Compound	Space group	System	Functional	Remark	Result	experimental value
chromium manganese oxide (CrMnO4)	#11	+1.6% uniaxial strain along [001], other dimensions held	PBEsol	-	mean nearest-neighbour (NN) spacing 1.888 Å; shortest O–X distance (X in the first shell) 1.878 Å; distance from O to its farthest first-shell neighbor 1.921 Å	-
cubic potassium niobate	-	-2.25% biaxial strain in the (110) plane, other dimensions held	PBEsol	-	E(ε) − E(0) 18.98 meV/atom; avg. in-plane stress (+ = tension) -11.38 GPa	-
BiVC2	P3m1	-	r2SCAN+rVV10	-	near-Fermi-level density of states (DOS, window half-width ≈ 0.2 eV) 0.462 states/eV per atom	-
Ag2CdTl intermetallic	#25	-3% uniaxial strain along [100]	r²SCAN	doubtful	mean magnitude of the group velocity on the Fermi surface 9.906 10⁵ m/s	-
potassium titanium tantalum oxide (KTi2TaO6)	#99	-	RPBE	not the ground state	atomic volume 15.1 A^3/atom	-
cubic HfO2	Fm-3m	-	PBEsol	-	a 5.020 Å; volumetric mass density 11.05 g/cm^3; mean nearest-neighbour (NN) spacing 2.174 Å	a = 5.11 Å (cubic), density 10.43 g/cm³ (cubic)
CdNiO2	R-3m	-	PBEsol	-	atomic volume 10.8 A^3/atom	-
manganese molybdenum nitride (MnMoN2)	#187	+1% biaxial strain in the (11-20) plane	HSEsol	-	largest single-site spin moment (m_max) 3.732 Bohr magnetons	-
aluminum gallium arsenide (AlGaAs2)	#46	-	PET-OMat-S (machine-learned potential)	-	energy per atom referenced to the P-4m2 atomic arrangement -0.297 meV/atom	-
BaAlGaO3Cl2	P-62c	-	PBEsol	-	atomic volume 16.4 A^3/atom	-
2H-tungsten disulfide	#194	-	optB88-vdW	-	m_e* 0.58 m0	-
lead zinc selenide (PbZnSe2)	#160	-	rev-vdW-DF2	-	hole effective mass (harmonic mean over directions) 0.465 m0	-
quartz (silica)	#152	+1.5% biaxial strain in the (0001) plane	PBE+D3(BJ)	-	atomic volume 12.4 A^3/atom	unstrained SiO2 (P3221): volume 12.55 Å³/atom (diffraction)
CaCr2O4 (calcium chromite)	#74	-	PBEsol	-	polycrystalline longitudinal elastic wave velocity v_l 6.302 km s⁻¹; transverse wave speed c_T in a polycrystalline solid 3.123 km s⁻¹; elastic Debye temperature θ_D 471.6 K	-
WN (tungsten mononitride)	#186	-3.6% biaxial strain in the (0001) plane	PBEsol	-	near-Fermi-level density of states (DOS, window half-width ≈ 0.2 eV) 0.580 states/eV per atom; mean magnitude of the group velocity on the Fermi surface 4.491 10⁵ m/s; E(ε) − E(0) 49.13 meV/atom; avg. in-plane stress (+ = tension) -20.43 GPa	-
niobium tungsten oxide (NbWO5)	#47	-	r²SCAN	doubtful	near-Fermi-level density of states (DOS, window half-width ≈ 0.4 eV) 0.317 states/eV per atom	-